DFT results

At the r2SCAN meta-GGA level, TiVB₂ (space group Amm2) shows a K0 of 247 GPa.
According to r2SCAN meta-GGA, Ta₅Ga₃B (space group P6₃/mcm) has a K0 of 207 GPa.
At the r2SCAN meta-GGA level, V₂FeGe (space group Ama2) shows a K0 of 172 GPa.
According to r2SCAN meta-GGA, ScAl₃N₄ (space group Amm2) has a K0 of 188 GPa.
At the r2SCAN meta-GGA level, V₇Ge (space group Pm3̄) shows a K0 of 194 GPa.
According to r²SCAN+rVV10, Hg3Cd8WSe12 (space group P1) has a K0 of 44 GPa.
According to r2SCAN meta-GGA, C36 NbZn2 (space group P63/mmc) has a K0 of 156 GPa.
At the r²SCAN+rVV10 level, Hg₈Cd₇MoTe₈Se₈ (space group P1) shows a K0 of 43 GPa.
At the DFT (PBEsol) level, LaPd₆Sn₄ (space group P6̄m2) shows a K0 of 132 GPa.
At the r²SCAN+U level, Mg2NiIrO6 (space group R3) shows a K0 of 165 GPa.
According to r2SCAN meta-GGA, Nd₂Nb₃Si₄ (space group P2₁/c) has a K0 of 136 GPa.
According to r2SCAN meta-GGA, Pt₆ZnIn (space group P4/mmm) has a K0 of 227 GPa.
At the r²SCAN+rVV10 level, InGa3Se4 (space group P3m1) shows a K0 of 31 GPa.
At the r²SCAN+rVV10 level, Tl₂Mg₂S₅ (space group P3̄m1) shows a K0 of 41 GPa.
According to r2SCAN meta-GGA, Ti8CN7 (space group Fm-3m) has a K0 of 293 GPa.
According to r²SCAN+rVV10, Hf₃Zn₃N (space group Fd3̄m) has a K0 of 155 GPa.
According to r2SCAN meta-GGA, CaHf₄N₅ (space group R3̄m) has a K0 of 235 GPa.
According to r²SCAN+rVV10, Ni₂Te (space group Cmcm) has a K0 of 44 GPa.
As measured, MnPSe3 (R-3) has a bulk modulus of 35 GPa (powder, high-pressure XRD equation of state). According to r²SCAN+rVV10, MnPSe₃ (space group R3̄) has a K0 of 30 GPa.
According to r2SCAN meta-GGA, ZrTiAs (space group I4/mmm) has a K0 of 145 GPa.
According to r²SCAN+rVV10, Li₂SrSiO₄ (space group P3₁21) has a K0 of 100 GPa.
According to r2SCAN meta-GGA, ScMg₂Zn (space group F4̄3m) has a K0 of 57 GPa.
According to r2SCAN meta-GGA, RhNb₈Mo₃O₃₂ (space group P1) has a K0 of 137 GPa.
According to r2SCAN meta-GGA, hexagonal Laves phase MgIr₂ has a K0 of 217 GPa.